| crystal | space group | functional | volume [Å³/atom] | lab value |
|---|---|---|---|---|
| BaRuOsO6 | P2/m | r2SCAN | 15.1 | - |
| potassium chromium fluoride K$_{3}$Cr$_{4}$F$_{12}$ | Im$\bar{3}$m, No. 229 | r2SCAN | 14.1 | - |
| Pb$_{3}$GeO$_{5}$ | P2$_{1}$, No. 4 | PBE | 18.4 | volume = 16.69 Å³/atom (diffraction) |
| lithium lanthanum sulfide LiLaS$_{2}$ | R$\bar{3}$m, No. 166 | r2SCAN+rVV10 | 22.9 | - |
| barium silver phosphide BaAgP | P6$_{3}$/mmc, No. 194 | HSEsol | 25.2 | volume = 25.76 Å³/atom (diffraction) |
| barium beryllium silicide BaBe$_{2}$Si$_{2}$ | I4/mmm, No. 139 | PBE | 17.6 | - |
| NaBaBi | P-62m | HSE06 | 37.1 | volume = 36.16 Å³/atom (diffraction) |
| MnNiIn intermetallic | P6$_{3}$/mmc, No. 194 | r2SCAN | 15.3 | - |
| barium nickel antimonide BaNi$_{2}$Sb$_{2}$ | C2/m, No. 12 | r2SCAN+rVV10 | 22.7 | - |
| cesium indium tin chloride CsInSnCl$_{6}$ | P2$_{1}$/c, No. 14 | HSEsol | 30.2 | - |
| zinc aluminum sulfide ZnAl$_{2}$S$_{4}$ | I$\bar{4}$, No. 82 | r2SCAN | 20.9 | ZnAl2S4 (Fd-3m): volume = 17.88 Å³/atom (diffraction) |
| VOF | P4$_{1}$2$_{1}$2, No. 92 | r2SCAN | 10.9 | - |
| ruthenium vanadium fluoride RuVF$_{6}$ | R$\bar{3}$, No. 148 | r2SCAN+rVV10 | 11.9 | - |
| BaCd2 | Imma | r2SCAN | 31.8 | - |
| YNiPtSnSi | P4/nmm, No. 129 | r2SCAN | 18.1 | - |
| Cr$_{2}$PtAu intermetallic | Cmmm, No. 65 | PBE | 15.1 | - |
| KBO$_{2}$ | R$\bar{3}$c, No. 167 | r2SCAN | 14.2 | volume = 14.37 Å³/atom (diffraction) |
| ScMgAg | P4/nmm | r2SCAN | 20.5 | - |
| Na$_{2}$Fe$_{3}$O$_{4}$N | P2$_{1}$, No. 4 | r2SCAN | 13.1 | - |
| RbNa5O3 | I-4m2 | r2SCAN | 18.5 | - |
| LiScSe2 | P-3m1 | HSEsol | 20.0 | - |
| sodium manganese zirconium fluoride NaMnZr$_{2}$F$_{11}$ | C2/m, No. 12 | PBE | 15.2 | volume = 14.37 Å³/atom (293 K, diffraction) |
| Cs$_{2}$(N$_{3}$)Br | P4/mmm, No. 123 | r2SCAN+rVV10 | 27.7 | - |
| YHSe | P$\bar{6}$m2, No. 187 | r2SCAN | 16.7 | - |
| BaInGa intermetallic | P6$_{3}$mc, No. 186 | r2SCAN | 30.4 | - |
| calcium indium niobium oxide Ca$_{2}$InNbO$_{6}$ | P2$_{1}$/c, No. 14 | PBE | 12.8 | volume = 12.52 Å³/atom (diffraction) |
| Li5ON | Imm2 | r2SCAN | 11.4 | - |
| BaCoIO$_{6}$ | P312, No. 149 | r2SCAN+U | 14.3 | - |
| barium iron oxide Ba$_{4}$FeO$_{5}$ | P4/nmm, No. 129 | r2SCAN+U | 19.1 | - |
| lithium lanthanum tin phosphide LiLaSnP$_{2}$ | R3m, No. 160 | r2SCAN | 26.0 | - |
| MoReCl7 | P2/c | r2SCAN+U+rVV10 | 23.7 | - |
| Eu$_{2}$BN$_{2}$I | R$\bar{3}$m, No. 166 | r2SCAN | 22.3 | - |